Calculated properties

Calculations on CaY₃Te₄ [Pm3̄m] with r2SCAN+rVV10 yield a minimum ħω_p over polarizations of 5.01 eV, a principal plasma energy ratio ħω_p,mid/ħω_p,max of 1, a solar-weighted absorptance of a planar surface of 49 %, a visible light transmittance of a film 200 nm thick of 12 %, a quasi-static Q_LSPR (−ε1/ε2) at 555 nm of 0.00 and a reflectance at 555 nm of 6 %. Calculations on ZnGaAlSiN4 [I-4] (temperature: 600, bands: hse06, doping: 21) with Boltzmann transport with scattering in proportion to the density of states (r2SCAN's bands fitted to HSE06's, with spin-orbit coupling) yield a thermopower at 600 K for hole doping of 10²¹ cm⁻³ in the DOS scattering model of 166 μV K⁻¹. With r2SCAN+rVV10, we obtain for cubic perovskite BaNbO₃ [Pm3̄m] a cell volume per atom of 14 Å³ per atom. Measurements on it find a volume of 13.18 Å³/atom (diffraction). With r²SCAN, we obtain for MgZrOsSn [F-43m] a cell volume per atom of 18 Å³ per atom. With HSE, we obtain for Cs₂PtTe₂ [Immm] a calculated electronic band gap of 1.8 eV. Calculations on Sc₆WO₁₂ [R3̄] with r²SCAN yield an electronic part of the relative permittivity (εel) of 4.96, a lowest Γ-point optical vibrational wavenumber of 154 cm⁻¹ and a maximum phonon frequency ω_max at Γ (with NAC) of 835 cm⁻¹. Calculations on Li₂ZrN₂ [P3̄m1] with r²SCAN yield a bulk modulus B0 of 143 GPa. With r²SCAN, we obtain for AgWO₃ [Pm3̄m] an absolute reflectance anisotropy between polarizations at 633 nm of 0 points, an average interband ε2 from 800 to 2500 nm of 4.5, an average 700–1350 nm optical absorption per particle volume for a small spherical nanoparticle in water of 15.3 μm² per μm³ and an average 400–700 nm optical absorption per particle volume for a small spherical nanoparticle in water of 33.1 μm² per μm³.